Q: What does r2SCAN meta-GGA give for CuNiSbS3 [P212121]?
A: The reciprocal of the direction-averaged inverse hole effective mass is 0.873 m_0.

Q: What does r2SCAN meta-GGA give for Mg3Sn2ZnO6 [P4mm, #99]?
A: The reciprocal of the direction-averaged inverse hole effective mass is 2.227 m_0.

Q: What does r2SCAN meta-GGA give for Hg2GeTe4 [I-42m, #121]?
A: The reciprocal of the direction-averaged inverse hole effective mass is 0.172 m_0 and the median energy of optical transitions is 3.175 eV.
In the lab, Hg2GeTe4 (I-4) shows a hole mass of 0.21 m_e (polycrystal, 323 K, density-of-states mass from Seebeck and Hall data).

Task: estimate the mBJ result for Cd4Zn4Se7Te [Pmm2, #25].
Answer: reciprocal of the direction-averaged inverse hole effective mass 0.427 m_0